First-principles data

We ran r²SCAN on Mn2CoPdNi2 (P4/mmm) (at 4 GPa) and found that its DOS within ~0.2 eV of E_F is 0.627 states/eV per atom, its spin polarization P close to the Fermi level is -54.15 % and its largest on-site spin moment is 3.912 μ_B. We ran HISS+SOC on ZrIn2Ga (I4/mmm) and found that its DOS within ~0.2 eV of E_F is 0.232 states/eV per atom and its ⟨v_F⟩ is 9.113 10⁵ m/s. We ran SG4 on TiSi (Cmmm) (+1.5% uniaxial strain along [001]) (remark: without LO-TO splitting) and found that its ω_max(Γ) is 357 cm⁻¹. When TiTaSi (I4/mmm) is calculated with PET-OMAD-S (machine-learned potential), the bulk elastic modulus is 154 GPa. When La2Au4Zn2AlGa (C222) (+5.4% shear strain between [100] and [010]) is calculated with r²SCAN (remark: doubtful: the k-mesh, or the interpolation on it, may be too coarse), the shortest La–neighbor distance in the first coordination shell is 3.258 Å. When GdO2 (C2/m) is calculated with r²SCAN, the Debye temperature from elastic wave velocities is 384.5 K. When TaMo8 (I4/mmm) is calculated with GGA-PBEsol, the formation energy from the elements is -0.06 eV/atom. We ran GGA-PBEsol on MnPd3Zn4 (P4/mmm) (+2% biaxial strain in the (001) plane) and found that its magnetic moment is 0.38 μ_B/atom. When Sn2GeTeSe3 (P1) (P1 order with 46% unlike pairs) is calculated with BEEF-vdW (remark: doubtful: it includes the strain energy of another functional's geometry), the relative energy vs. Cm ordering is -7.462 meV atom⁻¹. When TiPd3 (Pm-3m) is measured, the volume is 13.94 Å³/atom (diffraction). We ran r²SCAN on L12 TiPd3 and found that its average volume per atom is 14.7 Å³/atom. We ran rev-vdW-DF2 on In3GaN3Sb (P3m1) and found that its DOS within ~0.2 eV of E_F is 0.232 states/eV per atom. We ran r²SCAN on Cd4SnTe5 (R-3m) and found that its DOS within ~0.2 eV of E_F is 0.143 states/eV per atom. When LaCoGe (P4/nmm) (-1.5% biaxial strain in the (001) plane) is calculated with DFT-LDA, the DOS within ~0.2 eV of E_F is 0.582 states/eV per atom, the spin polarization P close to the Fermi level is 35.21 % and the largest on-site spin moment is 0.377 μ_B. When ZrCuAl (Imma) (-3% uniaxial strain along [010]) is calculated with r²SCAN, the DOS within ~0.2 eV of E_F is 1.108 states/eV per atom, the strain-induced change in total energy is 10.73 meV atom⁻¹ and the uniaxial stress σ (positive in tension) is -7.112 GPa. We ran HSE on CeAu6Si2 (P4/mmm) (remark: doubtful: the run may have ended in a false, metastable or unconverged electronic or spin state) and found that its DOS within ~0.2 eV of E_F is 0.571 states/eV per atom and its spin polarization P close to the Fermi level is 48.16 %. When TiVB6 (Cm) is calculated with HSE, the Debye temperature from elastic wave velocities is 1276 K. When Mg2Cu3Ge (P63/mmc) is calculated with r²SCAN, the average volume per atom is 14.5 Å³/atom. When Mg2PbSnS4 (P2/m) is calculated with PET-OMat-S (machine-learned potential), the modulus of rigidity (Hill average) is 32.68 GPa, the VRH-averaged elastic modulus E is 83.27 GPa, the ν_VRH is 0.274, the polycrystalline longitudinal sound velocity is 4.697 km/s, the v_t (polycrystal) is 2.621 km/s and the Debye temperature from elastic wave velocities is 310.4 K. When C9H7Sb3 (P-1) is calculated with rVV10, the crystallographic density D_x is 3.296 g/cm³, the average nearest-neighbour interatomic distance is 1.329 Å, the a-axis lattice constant is 3.518 Å, the cell parameter along the b axis is 9.654 Å, the lattice parameter c is 15.27 Å and the mean first-shell distance ⟨R⟩ for the Sb site is 2.180 Å. When Cd5Sn3 (P4/mmm) is calculated with GGA-PBEsol, the average volume per atom is 23.3 Å³/atom. When SbAl4N2As3 (I-4m2) is calculated with r²SCAN, the formation energy from the elements is -0.44 eV/atom. We ran PET-OMat-S (machine-learned potential) on Ti3Co3RhAl (C2221) and found that its lowest zone-center optical phonon frequency (negative if imaginary) is 130.5 cm⁻¹. When Y2ScNi9 (R-3m) is calculated with SevenNet-0 (machine-learned potential), the formation energy from the elements is -0.41 eV/atom. We ran rev-vdW-DF2 on In7GaTe3Se5 (P3m1) (at 3 GPa) (remark: doubtful: the gap is so narrow that the bands may be crossed or inverted) and found that its theoretical E_g is 0.04 eV.